Simulation summary

Calculations on the (110) surface of Sn2F3I (Cmcm) (12.2 Å film) with PBEsol yield a CBM depth below vacuum of 2.7 eV.
With PET-OMat-S (machine-learned potential), we obtain for WSiO4 (Cmmm, orthorhombic) an average volume per atom of 10 A^3/atom.
With mBJ, we obtain for Na3LiO2 (Pn-3m, cubic) an electron effective mass of 0.57 m₀.
With r²SCAN, we obtain for a (110)-oriented body-centered cubic Li surface (7.3 Å slab) a surface formation energy of 0.5 J/m².
With HSEsol, we obtain for a (11-20)-oriented wurtzite CdO surface (3.6 Å slab) a CBM depth below vacuum of 4.3 eV.
With r²SCAN, we obtain for a neutral single vacancy (VAg) in face-centered cubic Ag (27-atom supercell, referenced to the pure elements) a defect formation energy of 0.9 eV. In experiments on Ag (Fm-3m), the vacancy formation energy is 1.06 eV (single vacancy, quenched-in resistivity).
With PET-MAD-S 1.6+D3(BJ) (machine-learned potential), we obtain for Mg2AsBr (R3m) an E_f of -1.0 eV/atom.
With PW91, we obtain for a neutral vacancy on the gallium sublattice (VGa) (site 2 of 3) in In4Ga3As4Sb3 (P1, triclinic) (28-atom supercell, referenced to the pure elements) (remark: doubtful: it includes the strain energy of another functional's geometry) a defect formation energy of 2.0 eV.
With PET-OMat-S+D3(BJ) (machine-learned potential), we obtain for a 2D slab of 3R-MoSSe (R3m, rhombohedral) (5-layer stack) a cleaving energy of 0.6 J/m².
With PBEsol, we obtain for phosphorus-site selenium (SeP) (site 2 of 2) in TiP-type HfP (P63/mmc, hexagonal) (1 out of 16) a substitution energy E_sub of 1.0 eV.
With r²SCAN, we obtain for tin-site gallium (GaSn) in beta-Sn3N4 (P63/m, hexagonal) (1 out of 12) a substitution energy E_sub of 0.4 eV.
Calculations on a (10-10)-oriented hcp Ru surface (9.4 Å slab) with PBE yield a work function Φ of 4.7 eV. In the lab, it shows a work function of 4.6 eV (single crystal, (10-10) face, recommended from several methods).
Calculations on strontium-site lanthanum (LaSr) in BaSrTi2O6 (Cm, monoclinic) (1 out of 4) with r²SCAN yield a calculated largest energy gap near the Fermi level of 2.423 eV and a calculated highest occupied to lowest unoccupied eigenvalue gap of 0.000 eV. Experimentally, Ba0.5Sr0.5TiO3 (alloy, Pm-3m) has an optical gap of 3.96 eV (film).
With PBE0@PBE, we obtain for a (11-20)-oriented GaAl2PAs2 surface (P3m1, trigonal) (7.9 Å slab) a calculated energy band gap of 2.4 eV.
Calculations on selenium-site antimony (SbSe) (site 2 of 3) in In3GaSe3S (P3m1, trigonal) (1 out of 12) with PBE+D3 yield a calculated highest occupied to lowest unoccupied eigenvalue gap of 0.000 eV.
Calculations on lead-site indium (InPb) in La2PbSnO6 (R-3, rhombohedral) (1 out of 4) with vdW-DF-cx (remark: doubtful: it includes the strain energy of another functional's geometry) yield a substitution energy E_sub of 0.4 eV.
Calculations on a 2D slab of Zr2Sn2Se5S3 with LAK yield a valence band maximum below the vacuum level of 6.4 eV.
With PBE, we obtain for the (010) surface of FeNiB2 (Amm2) (7.3 Å film) a mean NN distance of 1.934 Å, a vertical distance between the film's topmost and bottommost nuclei of 5.794 Å and a minimum nearest-neighbour distance of 1.734 Å.
With MACE-MPA-0 (machine-learned potential), we obtain for nitrogen-site oxygen (ON) in Ga2NP (P-4m2, tetragonal) (1 out of 8) a substitution energy E_sub of -2.6 eV.
Calculations on W2MoSi3Ge3 (C2, monoclinic) with PBE yield a ΔH_mix relative to W2MoSi6 (C222) and W2MoGe6 (C222) of 40.61 meV atom⁻¹.
Calculations on a neutral Se vacancy in W2S3Se (P-3m1) (36-atom cell, from the pure elements) with PBE+D3(BJ) yield a defect formation energy of 2.7 eV.
With CHGNet 0.3.0 (machine-learned potential), we obtain for a (100)-oriented CdZn4Se5 surface (I-4m2, tetragonal) (6.1 Å slab) a surface formation energy of 0.2 J/m².
Calculations on B3 ZnO with LDA yield an average volume per atom of 12 A^3/atom. In experiments on ZnO (P63mc), the volume is 11.80 Å³/atom (diffraction).
With HSE06@PBE, we obtain for ZnSiO3 (C2/m, monoclinic) a calculated direct gap Eg,dir of 4.551 eV.
With PET-OMat-S (machine-learned potential), we obtain for Cu2Sb-type MnAlGe (P4/nmm) an average volume per atom of 15 A^3/atom. Experiment gives it a volume of 15.15 Å³/atom (diffraction).
Calculations on palladium-site cobalt (CoPd) (9-fold site) in YPdAl (P31m, trigonal) (1 out of 9) with PBE yield a DOS within ~0.4 eV of EF of 0.684 states/eV per atom.
With r²SCAN, we obtain for a (10-10)-oriented NiAs-type SnCu surface (14.3 Å slab) a work function Φ of 4.4 eV.
Calculations on nitrogen-site carbon (CN) (next to 6 Ta) in TaWN2 (Pmm2, orthorhombic) (1 out of 12) with r2SCAN+D3(BJ) (remark: doubtful: it includes the strain energy of another functional's geometry) yield a substitution energy E_sub of 0.6 eV.
Calculations on a (100)-oriented HfZrSi2 surface (Pmn21, orthorhombic) (7.5 Å slab) with PBEsol yield a work function Φ of 3.6 eV.
Calculations on neutral antisite silicon on the tin sublattice (SiSn) (site 1 of 2) in a sheet of Sn3SiS8 (24-atom supercell, referenced to the pure elements) with LDA (remark: doubtful: it includes the strain energy of another functional's geometry) yield a defect formation energy of -0.3 eV.
Calculations on TiSnO4 (P63mc, hexagonal) with PBEsol yield an average electronic part of the relative permittivity of 2.586.
Calculations on In2GaAlSb4 (Pmm2, orthorhombic) with PBEsol yield an E_f of -0.1 eV/atom.